chalcopyrite MgSnAs2 by HSEsol (remark: without LO-TO splitting) => highest phonon wavenumber at q = 0 (without LO–TO splitting) 294 cm⁻¹
rhombohedral V3MoO6 (R3) by r2SCAN+U+rVV10 (remark: without LO-TO splitting) => highest phonon wavenumber at q = 0 (without LO–TO splitting) 661 cm⁻¹
GdInO3 (Pnma) by r²SCAN (remark: without LO-TO splitting) => highest phonon wavenumber at q = 0 (without LO–TO splitting) 618 cm⁻¹ [expt.: GdInO3 (P63cm): highest zone-centre phonon = 607 cm⁻¹ (powder, Raman scattering)]
3R-GaSe by HSE06+D3 (remark: without LO-TO splitting) => highest phonon wavenumber at q = 0 (without LO–TO splitting) 318 cm⁻¹ [expt.: highest zone-centre phonon = 307.4 cm⁻¹ (γ, single crystal, 298 K, A1 mode, Raman scattering)]
cubic CsAlO2 (Fd-3m) by r2SCAN0 (remark: without LO-TO splitting) => highest phonon wavenumber at q = 0 (without LO–TO splitting) 927 cm⁻¹
orthorhombic CaHfO3 by HSE (remark: without LO-TO splitting) => highest phonon wavenumber at q = 0 (without LO–TO splitting) 798 cm⁻¹
chalcopyrite MgSiP2 by HSEsol (remark: without LO-TO splitting) => highest phonon wavenumber at q = 0 (without LO–TO splitting) 501 cm⁻¹
monoclinic Zn3TeSe2 (Cc) by HSEsol (remark: without LO-TO splitting) => highest phonon wavenumber at q = 0 (without LO–TO splitting) 224 cm⁻¹
monoclinic Zn3SeS2 (Cc) by r2SCANh (remark: without LO-TO splitting) => highest phonon wavenumber at q = 0 (without LO–TO splitting) 329 cm⁻¹
FeO (C2/c) by r2SCAN+U (remark: without LO-TO splitting) => highest phonon wavenumber at q = 0 (without LO–TO splitting) 522 cm⁻¹ [expt.: FeO (rock salt, Fm-3m): highest zone-centre phonon = 320 cm⁻¹ (inelastic neutron scattering)]
monoclinic Ti2Si2O7 (C2/m) by HSE (remark: without LO-TO splitting) => highest phonon wavenumber at q = 0 (without LO–TO splitting) 1184 cm⁻¹
triclinic Sr2V2O7 by HSE (remark: without LO-TO splitting) => highest phonon wavenumber at q = 0 (without LO–TO splitting) 978 cm⁻¹
triclinic TiTaSbO6 (P-1) by r2SCANh (remark: without LO-TO splitting) => highest phonon wavenumber at q = 0 (without LO–TO splitting) 907 cm⁻¹
half-Heusler TiPtGe (F-43m) by HSEsol (remark: without LO-TO splitting) => highest phonon wavenumber at q = 0 (without LO–TO splitting) 260 cm⁻¹
AlNbO4 (P2/c) by HSE (remark: without LO-TO splitting) => highest phonon wavenumber at q = 0 (without LO–TO splitting) 861 cm⁻¹
monoclinic SiSeS (P21/c) by B3LYP (remark: without LO-TO splitting) => highest phonon wavenumber at q = 0 (without LO–TO splitting) 583 cm⁻¹
tetragonal BaO2 (I4/mmm) by r²SCAN (remark: without LO-TO splitting) => highest phonon wavenumber at q = 0 (without LO–TO splitting) 908 cm⁻¹ [expt.: highest zone-centre phonon = 843 cm⁻¹ (powder, Raman)]
Ge by r²SCAN (remark: without LO-TO splitting) => highest phonon wavenumber at q = 0 (without LO–TO splitting) 297 cm⁻¹ [expt.: highest zone-centre phonon = 301 cm⁻¹ (Raman spectroscopy)]
HgBeS2 (I-42d) by r²SCAN (remark: without LO-TO splitting) => highest phonon wavenumber at q = 0 (without LO–TO splitting) 522 cm⁻¹
orthorhombic NaLuGeO4 (Pnma) by r2SCAN0 (remark: without LO-TO splitting) => highest phonon wavenumber at q = 0 (without LO–TO splitting) 881 cm⁻¹
Ti2VO5 (C2/c) by r2SCAN+U (remark: without LO-TO splitting) => highest phonon wavenumber at q = 0 (without LO–TO splitting) 722 cm⁻¹
monoclinic NaCaMgFeSi4O12 (C2) by r2SCAN+U (remark: without LO-TO splitting) => highest phonon wavenumber at q = 0 (without LO–TO splitting) 1048 cm⁻¹
B-type Sc2O3 (C2/m) by r²SCAN (remark: without LO-TO splitting) => highest phonon wavenumber at q = 0 (without LO–TO splitting) 686 cm⁻¹ [expt.: Sc2O3 (Ia-3): highest zone-centre phonon = 669 cm⁻¹ (powder, Raman)]
trigonal LaCu3S3 (P-31m) by HSE (remark: without LO-TO splitting) => highest phonon wavenumber at q = 0 (without LO–TO splitting) 319 cm⁻¹